DFT results

* Bi2MnGeTe5 in P3m1: HSE03 calculated band gap 0.82 eV
* CuO in P63mc: HSEsol calculated band gap 0.00 eV
* AgCuTl2S4 in I-4: r²SCAN calculated band gap 0.00 eV
* calcium lead titanium oxide CaPbTi2O6 in P4/mmm, #123: LDA (VWN) calculated band gap 1.80 eV
* aluminium niobate in P2_1, #4: HSE calculated band gap 3.99 eV
* Rb2SnCl6 in P4/mnc: PBE0 calculated band gap 4.58 eV [measured: Rb2SnCl6 (Fm-3m): optical gap = 4.42 eV (powder, diffuse reflectance)]
* zinc cadmium telluride ZnCd3Te4 in P-43m, #215: HSE calculated band gap 1.52 eV
* In2NAs in Pmn2_1, #31, +1.2% (001) biaxial strain: PW91 calculated band gap 0.00 eV
* strontium hafnate in Imma, #74, +1% uniaxial deformation along [100]: HSE06@PBE calculated band gap 5.84 eV [measured: unstrained SrHfO3 (cubic perovskite, Pm-3m): band gap = 6.1 eV]
* In3PAs2 in P3m1, #156, +3% (0001) biaxial strain: RPBE (remark: doubtful: the gap is so narrow that the bands may be crossed or inverted) calculated band gap 0.06 eV [measured: unstrained In3PAs2 (alloy, F-43m): band gap = 0.7 eV (0 K, transmission edge and photoluminescence)]
* In2Ga2SSe3 in P3m1, #156: HSE06@PBE calculated band gap 1.32 eV
* bismuth arsenide in F-43m, #216: HSEsol calculated band gap 0.00 eV